MgZnO2 in C2
functional: rigid-ion Morse (force field)
average volume per atom: 11.9 A^3/atom

Sn4S2SeTe in Pm, ε_biax = -1% in the (001) plane
functional: rev-vdW-DF2
strain energy: 1.477 meV per atom
mean in-plane stress (negative in compression): -0.833 GPa

SiO2 in P6322, -0.75% biaxial strain in the (11-20) plane
functional: PBE+D3
conduction-band effective mass: 0.56 m_0
lab value: SiO2 (amorphous): electron mass = 0.5 m_e (film, tunnelling effective mass, thermally grown thin oxide, Fowler-Nordheim tunnelling)

IrNi3Si8 in R-3m, +2.4% biaxial strain in the (0001) plane, other dimensions held
functional: PBE
electronic DOS in a window of about ±0.4 eV centered on the Fermi energy: 0.286 states/eV per atom
strain energy: 16.40 meV per atom
mean in-plane stress (negative in compression): 7.582 GPa

Fe2AsO5 in Imma
functional: PBE
calculated band gap: 0.00 eV

Ga3AlIn2N6 in P31m
functional: SevenNet-l3i5 (machine-learned potential)
E_f: -0.44 eV/atom

GdGa3O6 in Cm
functional: PBEsol
magnetic moment per atom: 0.70 μ_B/atom

Zr2Co2PSb in R3m, under an applied pressure of 4.5 GPa
functional: PBE
calculated minimum direct band gap: 1.061 eV

ST12 Ge, +2.4% axial strain along [110] at fixed cross-section
functional: GFN1-xTB (tight binding)
lowest zone-center optical phonon frequency (negative if imaginary): 53.89 cm⁻¹

Ti3Nb2Al11 in P4mm
functional: PBE
electronic DOS in a window of about ±0.4 eV centered on the Fermi energy: 0.405 states/eV per atom

Zn4SnGeSi2N8 in P1
functional: PBE
hole effective mass (harmonic mean over directions): 0.627 m_0

Ba3ZnP2S in P4/mmm
functional: PET-MAD-S 1.6 (machine-learned potential)
single-crystal elastic constant C44: 6.47 GPa

Ag2Se in Fm-3m, ε_biax = +1.2% in the (001) plane
functional: PET-OMAD-S (machine-learned potential)
strain energy: -0.319 meV per atom
mean in-plane stress (negative in compression): -0.130 GPa

HfWO5 in Pm, ε_biax = -3% in the (010) plane
functional: PBEsol
average volume per atom: 12.8 A^3/atom

YAl3O6 in R3, +2.4% uniaxial strain along [0001]
functional: r2SCAN
calculated band gap: 5.93 eV

In2GaN2As in Imm2
functional: PBE+D3(BJ)
remark: without LO-TO splitting
highest Γ-point phonon frequency: 554 cm⁻¹

CaC2-type BaO2, under uniaxial strain of -1.5% in the [110] direction
functional: PBE
calculated minimum direct band gap: 2.325 eV

Co2AgAl in P-6m2
functional: MACE-MPA-0 (machine-learned potential)
isotropic shear modulus μ (Hill approximation): 50.90 GPa
Young's modulus (Voigt–Reuss–Hill average): 136.0 GPa
single-crystal elastic constant C11: 225.7 GPa
single-crystal elastic constant C12: 125.1 GPa
single-crystal elastic constant C13: 78.40 GPa
single-crystal elastic constant C33: 230.6 GPa

Na2YAuF6 in Fm-3m
functional: r2SCAN
calculated band gap: 1.18 eV

B3Nb3N8 in P-6
functional: PBEsol
ρ_calc: 4.550 g/cm3
mean nearest-neighbour (NN) spacing: 1.680 Å
unit-cell parameter a: 7.618 Å
cell length c: 3.073 Å
average Nb-site bond length (4 nearest neighbors): 1.919 Å

BaCaF2Cl2 in R-3m
functional: GLLB-SC
calculated minimum direct band gap: 7.521 eV

Sc2O3 in R3m
functional: PBEsol
average volume per atom: 12.1 A^3/atom
lab value: Sc2O3 (Ia-3): volume = 11.80 Å³/atom (diffraction)

CoRuV4 in P4/mmm
functional: PBEsol
density of states at the Fermi level: 1.569 states/eV per atom

BaSrHfTiO6 in Cm
functional: GLLB-SC
calculated minimum direct band gap: 4.783 eV

ε-CoSi
functional: PBE
remark: without LO-TO splitting
highest Γ-point phonon frequency: 424 cm⁻¹
lab value: highest zone-centre phonon = 423.4 cm⁻¹ (B20 cubic, single crystal, 40 K, inelastic neutron scattering)

HfNb2TiSi4 in Pmmm, under an applied pressure of 10 GPa
functional: LDA
average volume per atom: 14.4 A^3/atom

hexagonal GaN, ε_biax = +1% in the (0001) plane
functional: PBEsol
lowest zone-center optical phonon frequency (negative if imaginary): 139.5 cm⁻¹
orientationally averaged electronic relative permittivity ε_r,∞: 5.921
directionally averaged long-wavelength refractive index: 2.433
lab value: unstrained GaN (wurtzite, P63mc): electronic permittivity = 5.35 (high-frequency), refractive index = 2.6 (at 360 nm, near band-gap wavelength)

Sn3ZnO4 in C2/m
functional: rev-vdW-DF2
average Zn-site bond length (2 nearest neighbors): 2.010 Å

Ni2PAs in Amm2, -0.5% biaxial strain in the (001) plane
functional: PBEsol
average volume per atom: 13.0 A^3/atom

fcc Ti
functional: GFN1-xTB (tight binding)
average volume per atom: 18.3 A^3/atom
lab value: Ti (P63/mmc): volume = 17.66 Å³/atom (diffraction)

Ba2ZrNbO6 in P4/mmm
functional: PBEsol
ρ_calc: 6.506 g/cm3
mean nearest-neighbour (NN) spacing: 2.223 Å
unit-cell parameter a: 4.134 Å
cell length c: 8.286 Å
average Nb-site bond length (6 nearest neighbors): 2.052 Å

YNbO4 in P21
functional: PBE0@PBE
calculated band gap: 5.26 eV
lab value: YNbO4 (monoclinic fergusonite, C2/c): band gap = 4.55 eV (powder, UV-vis diffuse reflectance)